DFT (PBE) gives CsHgF3 in Pm-3m (on the lattice of CsPbF3) an avg. NN distance rNN of 2.656 Å and a ⟨d⟩ from the Hg site to its 6 NNs of 2.453 Å. PET-OMat-S (machine-learned potential) predicts that TaW3Mo2 in Amm2 (+6.75% shear strain between [100] and [001]) has an E(ε) − E(0) of 24.45 meV atom⁻¹ and a shear stress of 7.468 GPa. DFT (PBE) gives AuBS2 in I-42d (on the lattice of AgBS2) a directionally averaged hole effective mass (harmonic mean) of 0.714 mₑ. HSE06@PBE gives tetragonal LaOBiS2 (+0.75% uniaxial strain along [110]) a calculated band-gap energy of 1.28 eV. As measured, unstrained LaOBiS2 (layered BiS2-type, P4/nmm) has a band gap of 1.1 eV (ceramic, 300 K, ultraviolet photoemission). AM05 gives WSe3 in P4/ncc a calculated direct gap Eg,dir of 0.624 eV. HSE06@PBE gives AlCl3 in C2/m (at 4 GPa) a calculated direct gap Eg,dir of 6.391 eV. GW (G₀W₀@PBE) predicts that SnSiO4 in Cmmm (on the lattice of SnGeO4) has a calculated direct gap Eg,dir of 2.417 eV. PBE+U gives Ca3Fe2O5 in Immm a net magnetic moment μ of 0.00 μ_B/atom. MACE-MPA-0 (machine-learned potential) gives W3TaSi5 in Cm a volume per atom of 14.5 Å^3/atom. HSE06@PBE gives alpha-Ge3N4 a calculated direct gap Eg,dir of 4.030 eV. PBE+D3(BJ) gives BP in Fmm2 a volume per atom of 15.9 Å^3/atom. In the lab, BP (F-43m) shows a volume of 11.77 Å³/atom (diffraction). DFT (PBE) predicts that In2GaAlSb4 in Pmm2 (remark: doubtful: the gap is so narrow that the bands may be crossed or inverted) has a calculated direct gap Eg,dir of 0.048 eV. DFT (PBEsol) gives GaIn2BN4 in Cm (at 4 GPa) a volume per atom of 11.7 Å^3/atom. PET-OMAD-S (machine-learned potential) gives NaSn2As2 in R-3m (+1.2% uniaxial strain along [1-100]) an E(ε) − E(0) of 0.693 meV atom⁻¹ and a σ_uniaxial (tensile > 0) of 0.697 GPa. DFT (PBEsol) gives BiSb3SeTe5 in Imm2 a volume per atom of 30.2 Å^3/atom. HSE06@PBE gives CdZn4SSe4 in Imm2 a calculated band-gap energy of 2.03 eV. WC predicts that a 2D slab of PbSnO2 (+4% biaxial strain in its plane) (remark: doubtful) has an IP of 5.43 eV. rSCAN predicts that ScLuAl2O6 in P-3m1 (remark: doubtful) has a me* of 0.43 mₑ. PBE+D3(BJ) predicts that Ga2TeSe in P3m1 (-1.6% uniaxial strain along [11-20]) has a unit-cell parameter c of 32.53 Å, a crystal density of 5.330 g/cm³, an avg. NN distance rNN of 2.511 Å, a shortest Ga nearest-neighbour distance of 2.437 Å, a largest Ga–ligand distance in the first coordination shell of 2.641 Å and a mean ε_trans of 0.362 %. PET-OMat-S+D3(BJ) (machine-learned potential) gives YBi2O4Cl in P4/mmm (+1.5% biaxial strain in the (110) plane) a volume per atom of 17.0 Å^3/atom. Experimentally, unstrained YBi2O4Cl (P4/mmm) has a volume of 16.46 Å³/atom (diffraction). r2SCAN+D3(BJ)-ATM+SOC predicts that ScB5N6 in P3m1 (on the lattice of AlB5N6) (remark: doubtful) has a density of states within about 0.4 eV of the Fermi energy of 0.100 states/eV per atom. DFT (PBEsol) predicts that RuIn3 in P42/mnm (+3.6% biaxial strain in the (001) plane) has a volume per atom of 22.5 Å^3/atom. DFT (PBEsol) gives tetragonal BaNi2As2 in I4/mmm (+2.25% biaxial strain in the (001) plane) a Fermi-level density of states of 0.720 states/eV per atom, an E(ε) − E(0) of 5.384 meV atom⁻¹ and an average in-plane stress (σxx + σyy)/2 (tensile > 0) of 2.131 GPa. PET-OMAD-S (machine-learned potential) predicts that LiW2O4 in Fd-3m (at 6 GPa) has a volume per atom of 9.8 Å^3/atom. GFN1-xTB (tight binding) predicts that rock-salt TiN (-1% biaxial strain in the (001) plane) has an E(ε) − E(0) of 1.956 meV atom⁻¹ and an average in-plane stress (σxx + σyy)/2 (tensile > 0) of -4.084 GPa. DFT-LDA gives TiVO4 in I-4m2 (-1.5% biaxial strain in the (001) plane) a density of states within about 0.2 eV of the Fermi energy of 0.524 states/eV per atom, a spin polarization around the Fermi energy of 82.77 %, a highest spin magnetic moment among all atomic sites of 0.770 μB, an E(ε) − E(0) of 4.621 meV atom⁻¹ and an average in-plane stress (σxx + σyy)/2 (tensile > 0) of -4.410 GPa. DFT (PBE) gives HfTi3O8 in C2/m (+3.6% biaxial strain in the (001) plane, other dimensions held) an avg. NN distance rNN of 2.023 Å, a shortest Ti nearest-neighbour distance of 1.999 Å and a largest Ti–ligand distance in the first coordination shell of 2.106 Å. DFT (PBE) predicts that PbSn4Te5 in I4/mmm (+3% uniaxial strain along [100]) has a volume per atom of 34.4 Å^3/atom. GW (G₀W₀@PBE) gives half-Heusler LiMgAs a calculated direct gap Eg,dir of 2.534 eV. RPBE gives hcp Ta in P63/mmc a volume per atom of 19.0 Å^3/atom. Experimentally, Ta (P-421m) has a volume of 18.41 Å³/atom (diffraction). DFT (PBEsol) predicts that a 2D slab of YCl3 (on the lattice of InCl3) has a CBM depth below vacuum of 3.69 eV. PW91 gives Ti4TeS3 in P-6m2 (+4.5% shear strain between [1-100] and [11-20]) a calculated band-gap energy of 0.00 eV.